Ba₂Ta₁₅O₃₂ (space group No. 148) by r²SCAN -> volume 13 Å³/atom [measured: volume = 12.61 Å³/atom (diffraction)]
M-yttrium tantalate, (110) facet, 14.2 Å thin film by LDA -> ionization potential 5.6 eV
Y₃AlO (space group No. 221), La-for-Y substitution (La_Y), substituted fraction x = 1/24 by GGA-PBEsol -> substitution energy 0.3 eV
ScCrO₄ (space group No. 141) by PBEsol+DMFT -> largest lasting moment of a d shell in the paramagnet 0.977 μB, largest instantaneous moment of a d shell 1.831 μB
barium thiosilicate (space group No. 11), Ga-for-Si substitution (Ga_Si), substituted fraction x = 1/4 by LDA (remark: doubtful) -> net spin moment of the cell 0.324 μB, largest spin moment on one atom 0.047 μB
scandium polonide (space group No. 194), (112̄0) facet, 4.0 Å thin film by BEEF-vdW (remark: doubtful: it includes the strain energy of another functional's geometry) -> surface energy 0.4 J/m2
LiCdPSe₄ (space group No. 82), (100) facet, 9.3 Å thin film by HISS+SOC -> ionization potential 6.8 eV
PtTe₅ (space group No. 10), (100) facet, 5.1 Å thin film by LDA (remark: doubtful) -> work function 5.1 eV
YScGa (space group P4/nmm), (100) surface, 10.6 Å film by HSEsol -> computed band gap 0.0 eV
U₂SbN₂ (space group No. 139) by PBEsol+SOC -> magnetic moment 0.5 μB/atom
SrCaSi₄ (space group No. 164), Sc-for-Ca substitution (Sc_Ca), substituted fraction x = 1/4 by M06-SX -> density of states within about 0.4 eV of the Fermi level 0.150 states/eV per atom
PdAuAl₄, (101)-oriented slab, around 14 Å thick, {111} surface in the parent cubic setting by HSE -> work function 4.4 eV
MgVGaO4 (space group Imma) by r²SCAN+D3(BJ) (remark: doubtful: the run may have ended in a false, metastable or unconverged electronic or spin state) -> density of states within about 0.4 eV of the Fermi level 0.266 states/eV per atom
Pt2Ag3 (space group P2/m) by r²SCAN+SOC -> density of states within about 0.4 eV of the Fermi level 0.476 states/eV per atom
CoAl₃ (space group No. 136), neutral Al vacancy defect (Vac_Al) (2-fold site), supercell of 32 atoms by GGA-PBEsol -> density of states within about 0.4 eV of the Fermi level 0.344 states/eV per atom
Ag₄Hg₃Sn₂Se₉ (space group No. 1), Au-for-Hg substitution (Au_Hg) (site 1 of 3), substituted fraction x = 1/6 by HSE (remark: doubtful: it includes the strain energy of another functional's geometry) -> substitution energy 1.3 eV
Ga5Ge (space group Cmmm), (010) surface, 11.9 Å film by HISS (remark: doubtful: it includes the strain energy of another functional's geometry) -> surface energy 0.6 J/m2
ZrTeS₄ (space group No. 10), atomically thin sheet, 1 layer thick by optB86b-vdW -> computed band gap 1.3 eV
Ni₅AlSe₂ (space group No. 139) by HISS -> computed band gap 0.0 eV
Ti4W (space group P21/m), (010) surface, 9.1 Å film by optPBE-vdW (remark: doubtful: it includes the strain energy of another functional's geometry) -> surface energy 2.0 J/m2
AsSeCl (space group C2/m) by PBEsol+D3 -> hole mass (harmonic mean over directions) 0.584 m_e, shear modulus (Hill average) 14.05 GPa, Young's modulus (Hill average) 36.81 GPa, Poisson's ratio (Hill average) 0.309
Y₄CSe₂ (space group No. 65) by r²SCAN -> computed band gap 0.0 eV
TiCu₂ (space group No. 63), (100) facet, 15.7 Å thin film by WC -> computed band gap 0.0 eV
Sn₆SiO₈ (space group No. 119), Se-for-Sn substitution (Se_Sn), substituted fraction x = 1/12 by OFR2 -> computed widest gap near the Fermi level 1.156 eV, computed gap between filled and empty levels 1.156 eV